DFT results

According to r²SCAN+rVV10, Ag2HgSiTeS3 [Cm] (remark: without LO-TO splitting) has a highest phonon wavenumber at q = 0 (without LO–TO splitting) of 512 cm⁻¹.
At the r²SCAN+U level, MnWO3 [#148] (remark: without LO-TO splitting) shows a highest phonon wavenumber at q = 0 (without LO–TO splitting) of 677 cm⁻¹.
At the DFT-r2SCAN level, double perovskite NaPr2IrO6 (remark: without LO-TO splitting) shows a highest phonon wavenumber at q = 0 (without LO–TO splitting) of 682 cm⁻¹.
At the DFT-r2SCAN level, AgCuTiS3 [#11] (remark: has imaginary modes; without LO-TO splitting) shows a highest phonon wavenumber at q = 0 (without LO–TO splitting) of 365 cm⁻¹.
At the DFT-r2SCAN level, LiNd2HO3 [#71] (remark: without LO-TO splitting) shows a highest phonon wavenumber at q = 0 (without LO–TO splitting) of 1454 cm⁻¹.
According to r²SCAN+rVV10, CsYSe4 [#125] (remark: without LO-TO splitting) has a highest phonon wavenumber at q = 0 (without LO–TO splitting) of 267 cm⁻¹.
At the DFT-r2SCAN level, distrontium rhodate [#142] (remark: without LO-TO splitting) shows a highest phonon wavenumber at q = 0 (without LO–TO splitting) of 660 cm⁻¹.
According to DFT-r2SCAN, palladium(II) hexafluoropalladate(IV) [#167] (remark: has imaginary modes; without LO-TO splitting) has a highest phonon wavenumber at q = 0 (without LO–TO splitting) of 519 cm⁻¹.
At the DFT-r2SCAN level, ordered Sr2CuW0.5Mo0.5O6 [#83] (remark: without LO-TO splitting) shows a highest phonon wavenumber at q = 0 (without LO–TO splitting) of 839 cm⁻¹.
At the r²SCAN+rVV10 level, Bi5Al3Cl12 [#167] (remark: without LO-TO splitting) shows a highest phonon wavenumber at q = 0 (without LO–TO splitting) of 508 cm⁻¹.
At the r²SCAN+rVV10 level, GaAlTeS [P3m1] (remark: without LO-TO splitting) shows a highest phonon wavenumber at q = 0 (without LO–TO splitting) of 403 cm⁻¹.
At the DFT-r2SCAN level, GdRuO4 [#15] (remark: without LO-TO splitting) shows a highest phonon wavenumber at q = 0 (without LO–TO splitting) of 754 cm⁻¹.
At the DFT-r2SCAN level, AuScAs2O7 [#5] (remark: has imaginary modes; without LO-TO splitting) shows a highest phonon wavenumber at q = 0 (without LO–TO splitting) of 906 cm⁻¹.
According to DFT-r2SCAN, LuAl3C3 [#194] (remark: without LO-TO splitting) has a highest phonon wavenumber at q = 0 (without LO–TO splitting) of 847 cm⁻¹.
According to DFT-r2SCAN, B2 ScCd [Pm-3m] (remark: without LO-TO splitting) has a highest phonon wavenumber at q = 0 (without LO–TO splitting) of 175 cm⁻¹.
At the r²SCAN+U level, TmVO3 [#62] (remark: without LO-TO splitting) shows a highest phonon wavenumber at q = 0 (without LO–TO splitting) of 702 cm⁻¹.
At the r²SCAN+U level, TiV2O4 [Fd-3m] (remark: without LO-TO splitting) shows a highest phonon wavenumber at q = 0 (without LO–TO splitting) of 696 cm⁻¹.
According to DFT-r2SCAN, ZrO2 [Pca21] (remark: without LO-TO splitting) has a highest phonon wavenumber at q = 0 (without LO–TO splitting) of 724 cm⁻¹. Measurements on ZrO2 (monoclinic, P21/c) find a highest zone-centre phonon of 753 cm⁻¹ (powder, Raman spectroscopy).
At the DFT-r2SCAN level, hafnium(IV) oxide [#31] (remark: without LO-TO splitting) shows a highest phonon wavenumber at q = 0 (without LO–TO splitting) of 691 cm⁻¹. In the lab, HfO2 (P21/c) shows a highest zone-centre phonon of 773 cm⁻¹ (Raman scattering).
At the DFT-r2SCAN level, Ti5CuSb3 [#193] (remark: without LO-TO splitting) shows a highest phonon wavenumber at q = 0 (without LO–TO splitting) of 306 cm⁻¹.
At the DFT-r2SCAN level, layered perovskite LiLaTiO4 (remark: without LO-TO splitting) shows a highest phonon wavenumber at q = 0 (without LO–TO splitting) of 857 cm⁻¹.
At the DFT-r2SCAN level, Ba3Lu2O6 [#139] (remark: without LO-TO splitting) shows a highest phonon wavenumber at q = 0 (without LO–TO splitting) of 578 cm⁻¹.
At the DFT-r2SCAN level, Nb4Ni2N [Fd-3m] (remark: without LO-TO splitting) shows a highest phonon wavenumber at q = 0 (without LO–TO splitting) of 588 cm⁻¹.
At the DFT-r2SCAN level, Na2Lu2B2TeO10 [#14] (remark: without LO-TO splitting) shows a highest phonon wavenumber at q = 0 (without LO–TO splitting) of 1379 cm⁻¹.